Cd4HgZnTe6 [Cm, no. 8] by HSE06 -> unit cell dimension a 17.02 Å, b-axis lattice constant 4.584 Å, c-axis lattice parameter 10.93 Å
Ga3AlN4 [R3m, no. 160] by HSE06 -> unit cell dimension a 3.157 Å, c-axis lattice parameter 30.94 Å, crystal density 5.450 g/cm³, average nearest-neighbor distance ⟨d_NN⟩ 1.922 Å, minimum interatomic distance 1.883 Å
HfZrMoO6 [P1, no. 1] by PBEsol -> unit cell dimension a 3.297 Å, b-axis lattice constant 4.044 Å, c-axis lattice parameter 7.873 Å, crystal density 7.734 g/cm³, average nearest-neighbor distance ⟨d_NN⟩ 2.056 Å, average bond length from Hf to its 7 closest atoms 2.138 Å
Ag2Cu3 [P42/m, no. 84] by PBEsol -> unit cell dimension a 5.944 Å, c-axis lattice parameter 3.827 Å
BaTiO3 [Amm2] by HSE06 -> unit cell dimension a 3.941 Å, b-axis lattice constant 5.709 Å, c-axis lattice parameter 5.751 Å; vs experimental value: a = 3.99, b = 5.669, c = 5.682 Å (diffraction, on the paper's own axes)
ZrRh2 [Pnma, no. 62] by PBEsol -> unit cell dimension a 5.532 Å, b-axis lattice constant 4.042 Å, c-axis lattice parameter 8.424 Å, crystal density 10.47 g/cm³, average nearest-neighbor distance ⟨d_NN⟩ 2.693 Å, minimum interatomic distance 2.689 Å
L12 VRh3, point defect Na(V), sublattice concentration 1/8 by r2SCAN -> unit cell dimension a 3.785 Å, mean dopant–neighbour distance over the 12 closest atoms 2.748 Å, change in average atomic volume 0.893 %
PbSn4Te5 [I4/m, no. 87] by r2SCAN -> unit cell dimension a 10.13 Å, c-axis lattice parameter 6.405 Å, crystal density 6.671 g/cm³, average nearest-neighbor distance ⟨d_NN⟩ 3.176 Å, average bond length from Sn to its 6 closest atoms 3.195 Å
Zr2AlC [Cmcm, no. 63] by r2SCAN -> unit cell dimension a 3.319 Å, b-axis lattice constant 5.746 Å, c-axis lattice parameter 14.60 Å, crystal density 5.284 g/cm³, average nearest-neighbor distance ⟨d_NN⟩ 2.486 Å, average bond length from Zr to its 3 closest atoms 2.296 Å; vs experimental value: Zr2AlC (P63/mmc): density 5.3 g/cm³ (theoretical density from lattice parameters)
TaNb2MoCo8 [P3m1, no. 156] by PBEsol -> unit cell dimension a 4.683 Å, c-axis lattice parameter 7.629 Å
Fe2CoPt5Ni2 [P2/m, no. 10] by PBEsol -> unit cell dimension a 4.528 Å, b-axis lattice constant 2.683 Å, c-axis lattice parameter 10.86 Å
Ti2ZnN [P63/mmc], P substituting for N, 1 in 8 by r2SCAN -> unit cell dimension a 3.050 Å, c-axis lattice parameter 13.38 Å, mean dopant–neighbour distance over the 6 closest atoms 2.260 Å, change in average atomic volume 3.625 %
ScIr2In [P4/mmm, no. 123] by r2SCAN -> unit cell dimension a 4.355 Å, c-axis lattice parameter 3.481 Å
Mg2CdZnS4 [P3m1], Hg substituting for Cd (site 2 of 2), 1 in 6 by r2SCAN -> unit cell dimension a 3.988 Å, c-axis lattice parameter 26.21 Å, mean dopant–neighbour distance over the 4 closest atoms 2.534 Å, change in average atomic volume 0.091 %
In4Ga3AlSb8 [Cm, no. 8] by r2SCAN -> unit cell dimension a 29.47 Å, b-axis lattice constant 4.494 Å, c-axis lattice parameter 7.783 Å
Hf3Zr2Se7Te3 [P3m1, no. 156] by r2SCAN+D3(BJ) -> unit cell dimension a 3.823 Å, c-axis lattice parameter 31.98 Å
Hf6NO [R-3, no. 148], point defect P(N), sublattice concentration 1/4 by r2SCAN -> unit cell dimension a 5.596 Å, c-axis lattice parameter 15.68 Å, mean dopant–neighbour distance over the 6 closest atoms 2.450 Å, change in average atomic volume 2.720 %
InGaAl2O6 [R-3, no. 148], point defect Cd(In), sublattice concentration 1/4 by r2SCAN -> unit cell dimension a 5.088 Å, c-axis lattice parameter 14.12 Å, mean dopant–neighbour distance over the 6 closest atoms 2.209 Å, change in average atomic volume 0.486 %
Nb6VPd [I4/mmm, no. 139], point defect Cu(Pd), sublattice concentration 1/4 by r2SCAN -> unit cell dimension a 4.604 Å, c-axis lattice parameter 12.84 Å, mean dopant–neighbour distance over the 8 closest atoms 2.762 Å, change in average atomic volume -0.435 %
RbTlS [P3m1, no. 156] by HSE06 -> unit cell dimension a 4.361 Å, c-axis lattice parameter 6.426 Å, crystal density 5.051 g/cm³, average nearest-neighbor distance ⟨d_NN⟩ 2.989 Å, minimum interatomic distance 2.885 Å
BaPt2Cd4 [P42/mnm], Hg substituting for Cd, 1 in 16 by r2SCAN -> unit cell dimension a 8.459 Å, c-axis lattice parameter 4.449 Å, mean dopant–neighbour distance over the 9 closest atoms 3.013 Å, change in average atomic volume 0.158 %
Ca2Zn3 [Immm, no. 71], point defect Al(Zn) (site 1 of 2), with 4.76% aluminum by r2SCAN -> unit cell dimension a 4.443 Å, b-axis lattice constant 5.357 Å, c-axis lattice parameter 9.443 Å, mean dopant–neighbour distance over the 4 closest atoms 2.633 Å, change in average atomic volume 0.291 %
AuCu I, point defect Lu(Au), sublattice concentration 1/16 by PBEsol (remark: doubtful) -> unit cell dimension a 2.887 Å
Pt6AuGa [P4/mmm, no. 123] by r2SCAN -> unit cell dimension a 3.948 Å, c-axis lattice parameter 7.889 Å
α-phosphorus(V) nitride [C2/c, no. 15], point defect Se(N) (site 2 of 3), sublattice concentration 1/20 by HSE06 -> unit cell dimension a 8.229 Å, b-axis lattice constant 5.844 Å, c-axis lattice parameter 9.266 Å, mean dopant–neighbour distance over the 3 closest atoms 2.305 Å, change in average atomic volume 2.013 %
Ba2SiO2S2 [P21/m, no. 11], point defect Cl(S) (5-fold site), sublattice concentration 1/8 by HSE06 -> unit cell dimension a 6.622 Å, b-axis lattice constant 6.124 Å, c-axis lattice parameter 8.284 Å, average distance from the dopant site to its nearest neighbor 2.881 Å, change in average atomic volume 1.254 %
Hf2TiS6, 2D slab by r2SCAN -> unit cell dimension a 6.200 Å, vertical distance between the top and bottom atoms 2.841 Å
Sr3Cu3Zn8 [Immm, no. 71] by r2SCAN -> unit cell dimension a 4.326 Å, b-axis lattice constant 10.43 Å, c-axis lattice parameter 12.36 Å
TiPt3Si3Ge [Pm] by r2SCAN -> unit cell dimension a 5.543 Å, b-axis lattice constant 3.614 Å, c-axis lattice parameter 6.269 Å
Rb3WO3F3 [R3], S substituting for O, 1 in 9 by PBEsol -> unit cell dimension a 6.548 Å, c-axis lattice parameter 16.04 Å, average distance from the dopant site to its nearest neighbor 2.261 Å, change in average atomic volume 3.357 %
Ca2BiAsO6 [Cmc21, no. 36] by HSE06 -> unit cell dimension a 8.912 Å, b-axis lattice constant 12.09 Å, c-axis lattice parameter 5.534 Å; vs experimental value: a = 8.885, b = 11.972, c = 5.545 Å (diffraction, on the paper's own axes)
ZrNb2Al4 [I4/mmm, no. 139] by r2SCAN -> unit cell dimension a 6.728 Å, c-axis lattice parameter 5.419 Å, crystal density 5.212 g/cm³, average nearest-neighbor distance ⟨d_NN⟩ 2.688 Å, average bond length from Zr to its 4 closest atoms 2.902 Å